{"compound": "zinc-blende GaN", "space_group": "F-43m", "system": "(110) surface, 8.0 Å film", "method": "PBE0@PBE", "electron affinity [eV]": 3.55, "experiment": "GaN (wurtzite, P63mc): electron affinity = 4.2 eV"}
{"compound": "cobalt diarsenide (CoAs2)", "space_group": "P21/c, #14", "system": "(010) surface, 5.8 Å film", "method": "PBEsol", "mean distance to the nearest neighbour [Å]": 2.266, "distance between the film's outermost nuclei [Å]": 4.440, "shortest distance between two atoms [Å]": 2.240}
{"compound": "trigonal elemental selenium", "system": "substitutional Bi (BiSe), 11.1% Bi", "method": "r2SCAN+D3(BJ)", "lattice constant a [Å]": 4.247, "lattice constant c [Å]": 5.257, "mean distance from the doped site to its 2 nearest neighbours [Å]": 2.757, "change in volume per atom [%]": 0.150}
{"compound": "wurtzite zinc monoxide", "space_group": "P63mc, #186", "system": "neutral vacancy on the O sublattice (VO), 36-atom cell", "method": "HSE06@PBE", "calculated widest gap near the Fermi level [eV]": 2.537, "calculated gap between filled and empty levels [eV]": 2.537, "experiment": "undoped ZnO (P63mc): band gap = 3.2 eV (300 K)"}
{"compound": "Zr2Ni", "space_group": "I4/mcm, #140", "system": "Cu on the Ni site (CuNi), under +1.2% of biaxial strain in the (001) plane, 25% Cu", "method": "rSCAN", "density of states within about 0.4 eV of the Fermi level [states/eV per atom]": 1.055}
{"compound": "HfZrGe2O8", "space_group": "P2, #3", "method": "SevenNet-0 (machine-learned potential)", "bulk modulus [GPa]": 167}
{"compound": "Ge2HfSiN4O2", "space_group": "P1, #1", "method": "PBE", "hole mass (harmonic mean over directions) [m_e]": 3.893}
{"compound": "zinc-blende aluminum monophosphide", "system": "(110) surface, 3.9 Å film", "method": "revPBE+D3(BJ)", "electron affinity [eV]": 3.63}
{"compound": "YTi2Si2", "space_group": "P-3m1, #164", "method": "r2SCAN", "density of states within about 0.4 eV of the Fermi level [states/eV per atom]": 0.492, "spin polarisation near the Fermi level [%]": 6.44, "largest spin moment on one atom [μB]": 0.775}
{"compound": "germanium carbide (GeC)", "space_group": "P-6m2, #187", "system": "neutral native Ge interstitial (Ge_{i}), 36-atom cell, Ge-rich", "method": "PET-OMat-S (machine-learned potential)", "formation energy [eV]": 6.67}
{"compound": "GeBi2Te4", "space_group": "R3m, #160", "system": "2D form, 2 layers", "method": "r2SCAN", "remark": "doubtful", "ionization potential [eV]": 4.23}
{"compound": "sinoite (disilicon dinitride oxide)", "system": "(110) surface, 9.4 Å film", "method": "PBE0", "electron affinity [eV]": 2.13}
{"compound": "TaW2", "space_group": "Fmmm, #69", "system": "(001) surface, 13.5 Å film", "method": "PBE", "work function [eV]": 4.48}
{"compound": "cubic Laves phase Au2Bi", "system": "neutral vacancy on the Au sublattice (VAu), 24-atom cell", "method": "rSCAN", "remark": "doubtful", "density of states within about 0.4 eV of the Fermi level [states/eV per atom]": 0.277}
{"compound": "GaBAl6N8", "space_group": "Pm, #6", "method": "PBEsol", "formation energy [eV per atom]": -1.27}
{"compound": "TaWMo", "space_group": "Fmm2, #42", "system": "(100) surface, 6.3 Å film", "method": "PBE", "density of states within about 0.2 eV of the Fermi level [states/eV per atom]": 1.380}
{"compound": "YSc3In2N6", "space_group": "C2/m, #12", "system": "(100) surface, 9.8 Å film", "method": "LDA", "work function [eV]": 4.21}
{"compound": "TiNi3Al2", "space_group": "P-3m1, #164", "method": "PET-OMat-S (machine-learned potential)", "volume [Å³ per atom]": 12.5}
{"compound": "Al3InSb2Bi2", "space_group": "Fmm2, #42", "method": "PBE+D3", "density of states within about 0.4 eV of the Fermi level [states/eV per atom]": 0.246}
{"compound": "nickel monoaluminide (NiAl)", "space_group": "Cmmm, #65", "system": "Mn on the Ni site (MnNi), under +1.6% of biaxial strain in the (110) plane, 25% Mn", "method": "LDA", "density of states within about 0.4 eV of the Fermi level [states/eV per atom]": 0.385}
{"compound": "boron nitride (BN)", "space_group": "F-43m, #216", "method": "MACE-MPA-0 (machine-learned potential)", "volume [Å³ per atom]": 6.0, "experiment": "volume = 5.91 Å³/atom (diffraction)"}
{"compound": "sanmartinite (zinc tungsten oxide)", "system": "(001) surface, 7.5 Å film", "method": "PBE", "calculated band gap [eV]": 2.74}
{"compound": "Sr2MgWO6", "space_group": "Fm-3m", "method": "PBE", "volume [Å³ per atom]": 12.8}
{"compound": "PtAs2", "space_group": "Pa-3", "method": "HSE06", "calculated band gap [eV]": 0.60, "experiment": "band gap = 0.8 eV (thermal gap)"}